DFT results

crystal & symmetry & system & functional & remark & calculated band gap E_g [eV] & observed \\
\hline
CsRbSnBrI5 & Imm2 & - & hybrid DFT (HSE06) & - & 0.8 & - \\
Li2O & Fm-3m & -2% biaxial strain in the (111) plane & GW (G0W0 from PBE) & - & 7.4 & unstrained Li2O (Fm-3m): optical gap 6.6 eV (optical absorption) \\
In4S5Se & C2 & - & PBE0 & doubtful: the step to a band edge, which was taken from another method's bands, may not hold here & 1.6 & - \\
Bi2WO6 & Aea2 & - & PBE0@PBE & - & 3.8 & - \\
BiAs3SeTe5 & Cm & on the lattice of BiSb3SeTe5 & DFT (LDA) & - & 0.0 & - \\
ZrTi5N4O6 & Cm & - & PBEsol+U & - & 2.2 & - \\
PbCaTiZrO6 & F-43m, #216 & - & hybrid DFT (HSE06) & - & 4.1 & - \\
ordered Sc0.5In0.25Al0.25N & P4/mmm, #123 & lattice fixed to that of Sc2GaAlN4 & hybrid DFT (HSE06) & - & 1.9 & - \\
ordered GaAs0.8Sb0.2 & Cm, #8 & lattice fixed to that of In5As4Sb & PBE+D3 & - & 0.0 & - \\
InAlO3 & P6_3/mmc, #194 & (0001) plane strained biaxially by +2% & DFT-PBEsol & - & 2.1 & - \\
ordered Mg0.5Cd0.5Al2O4 & F-43m, #216 & - & HSE06@PBE & - & 5.3 & - \\
KBr & Pm-3m & - & GW (G0W0 from PBE) & - & 6.3 & KBr (phase not stated): band gap 7.4 eV (single crystal, direct) \\
ordered In0.5Al0.5As & P3m1, #156 & - & HSE06@PBE & - & 1.2 & - \\
GdNi5 & P6/mmm & - & WC & - & 0.0 & - \\
Ba3AsPO8 & R3m & +4.5% uniaxial strain along [0001] & GLLB-SC & - & 7.6 & - \\
BiInSb4Te9 & - & atomically thin sheet, biaxial strain ε_∥ = +1.6% & HSE06@PBE & - & 0.8 & - \\
monoclinic ZrO2 & P21/c & - & optB86b-vdW & - & 3.7 & band gap 5.5 eV \\
Ti4CN3 & Cmmm, #65 & +3.6% [001] uniaxial strain & DFT-PBE & - & 0.0 & - \\
Bi2TiAlO6 & P4/mmm, #123 & - & rSCAN & - & 0.0 & - \\
AlSi2NbO8 & I-4m2 & - & hybrid DFT (HSE06) & - & 4.7 & - \\
MgCdPI & P3m1, #156 & (0001) plane strained biaxially by -1% & hybrid DFT (HSE06) & - & 1.2 & - \\
Si2CGe & Pm, #6 & under 3 GPa & SCAN & - & 0.0 & - \\
ordered CsCuCl1.5I1.5 & Cm, #8 & - & DFT-PBE & - & 0.0 & - \\
rutile SnO2 & P42/mnm & - & HSE06@PBE & - & 2.4 & band gap 3.59 eV (rutile) \\